tetragonal Ca₂CdNiO₆ in P4/mmm, on the lattice of Ca2MnNiO6
functional: DFT-PBEsol
total magnetic moment per atom: 0.1 Bohr magnetons per atom

hexagonal Ho in P6₃/mmc
functional: DFT-PBE
total magnetic moment per atom: 3.7 Bohr magnetons per atom
experiment: saturation moment per atom 10.34 μB (extrapolated to 0 K)

orthorhombic FeCoPtNi in Pmmm, +1.8% shear strain between [001] and [010]
functional: DFT-PBEsol
total magnetic moment per atom: 1.4 Bohr magnetons per atom
experiment: unstrained Fe0.25Co0.25Ni0.25Pt0.25 (alloy, Fm-3m): saturation moment per atom 1.456 μB (50 K, isothermal magnetization curve)

monoclinic Li₅CoMn₂O₈ in C2
functional: PBE+U
total magnetic moment per atom: 0.4 Bohr magnetons per atom

tetragonal Sr₃FeWO₇ in I4mm, +1.8% shear strain between [001] and [110]
functional: DFT-PBE
total magnetic moment per atom: 0.3 Bohr magnetons per atom

rhombohedral MnRuPt₄Al₂ in R-3m
functional: DFT-PBEsol
remark: doubtful
total magnetic moment per atom: 0.4 Bohr magnetons per atom

monoclinic LiCu₂VF₇ in C2/c
functional: PBE+U
total magnetic moment per atom: 0.1 Bohr magnetons per atom

Sr2HfRuO6 in I4/m, +1.6% uniaxial strain along [100]
functional: DFT-PBEsol
total magnetic moment per atom: 0.2 Bohr magnetons per atom

monoclinic FeC₂N₂O₂ in C2/m
functional: r²SCAN+rVV10
total magnetic moment per atom: 0.6 Bohr magnetons per atom

tetragonal BaFeSnTe₄ in I-4
functional: DFT-PBE
total magnetic moment per atom: 0.6 Bohr magnetons per atom

Zr18Ni2Ge3Si in Pmmm
functional: DFT-PBE
total magnetic moment per atom: 0.0 Bohr magnetons per atom

monoclinic RhCo₃ in P2₁/m, -1.5% biaxial strain in the (100) plane
functional: DFT (LDA)
total magnetic moment per atom: 1.1 Bohr magnetons per atom

tetragonal Fe₂Co₆NiSi₃ in I4/mmm, +2% uniaxial strain along [100]
functional: vdW-DF-cx
total magnetic moment per atom: 1.0 Bohr magnetons per atom

VSe2, sheet, on the lattice of NbSe2
functional: MS2
total magnetic moment per atom: 0.3 Bohr magnetons per atom

monoclinic NaMn₆TlO₁₂ in P2
functional: DFT (r2SCAN)
total magnetic moment per atom: 1.0 Bohr magnetons per atom

CuZn5O6 in P3m1
functional: DFT (r2SCAN)
remark: doubtful
total magnetic moment per atom: 0.1 Bohr magnetons per atom

orthorhombic Sr₂LaMn₃O₇ in Pmmm
functional: DFT (r2SCAN)
total magnetic moment per atom: 1.0 Bohr magnetons per atom

TiCrO3F2 in Cmcm
functional: PBE+U
total magnetic moment per atom: 0.3 Bohr magnetons per atom

Fe2CoNi in P4/mmm, +0.5% biaxial strain in the (001) plane
functional: DFT-PBE
total magnetic moment per atom: 2.0 Bohr magnetons per atom

monoclinic NiPS₃ in C2/m
functional: DFT-PBE
remark: not the ground state
total magnetic moment per atom: 0.4 Bohr magnetons per atom

rutile VO₂, +2.4% biaxial strain in the (001) plane, other dimensions held
functional: rev-vdW-DF2
total magnetic moment per atom: 0.3 Bohr magnetons per atom

rhombohedral IrVO₃ in R3c
functional: SCAN
remark: not the ground state
total magnetic moment per atom: 0.0 Bohr magnetons per atom

hexagonal Mg₃Mn₃Al₇ in P6₃/mmc
functional: DFT-PBE
total magnetic moment per atom: 0.0 Bohr magnetons per atom

orthorhombic TaCoCu in Cmcm, +1.5% shear strain between [001] and [010]
functional: DFT-PBE
total magnetic moment per atom: 0.2 Bohr magnetons per atom